AuCu₅Sn₂ (space group I4/mmm) / MACE-MPA-0 (machine-learned potential) / formation energy: 0.0 eV atom⁻¹
EuGe2-type CaSi₂ / DFT (LDA) / formation energy: -0.4 eV atom⁻¹; vs measured: CaSi2 (R-3m): formation enthalpy -151.04 kJ/mol
CaAg₂GeS₄ (space group I222) / r2SCAN+D3(BJ) / formation energy: -0.9 eV atom⁻¹
HfSi (space group F4̄3m) / r2SCAN-L (remark: doubtful: it includes the strain energy of another functional's geometry) / formation energy: 0.4 eV atom⁻¹; vs measured: HfSi (Pnma): formation enthalpy -142.26 kJ/mol
Sr2Cd4AlInSi2 (space group C2) / r2SCAN+SOC / formation energy: -0.3 eV atom⁻¹
Ti₂IrN (space group R3̄m) / DFT-r2SCAN / formation energy: -1.3 eV atom⁻¹
Ga₃In₂As₄Sb (space group R3m) / DFT-r2SCAN / formation energy: -0.3 eV atom⁻¹
ScInW₂O₈ (space group P3̄m1) / DFT (LDA) (remark: doubtful: it includes the strain energy of another functional's geometry) / formation energy: -2.5 eV atom⁻¹
InAu₂Sb (space group R3̄m) / DFT-HSE06 (remark: doubtful: it includes the strain energy of another functional's geometry) / formation energy: -0.1 eV atom⁻¹
Cr₇Al₂ (space group P3̄m1) / DFT-HSE06 / formation energy: 0.8 eV atom⁻¹
HYSe₂ (space group R3m) / TPSS (remark: doubtful: it includes the strain energy of another functional's geometry) / formation energy: -0.8 eV atom⁻¹
Sn₄SiGe₃ (space group P3m1) / DFT-r2SCAN / formation energy: 0.1 eV atom⁻¹
tetragonal YOF / SevenNet-l3i5 (machine-learned potential) / formation energy: -3.9 eV atom⁻¹; vs measured: YOF (R-3m): formation enthalpy -1235 kJ/mol, or -4.266 eV/atom (powder, 298 K, oxide melt drop solution calorimetry)
Ir₂PdGa (space group P4/mmm) / OFR2 / formation energy: -0.1 eV atom⁻¹
NiGe₂ (space group Fm3̄m) / DFT-HSE06 (remark: doubtful: it includes the strain energy of another functional's geometry) / formation energy: -0.2 eV atom⁻¹
Cd₇S₂Se₂Te₃ (space group R3m) / DFT (LDA) (remark: doubtful: it includes the strain energy of another functional's geometry) / formation energy: -0.5 eV atom⁻¹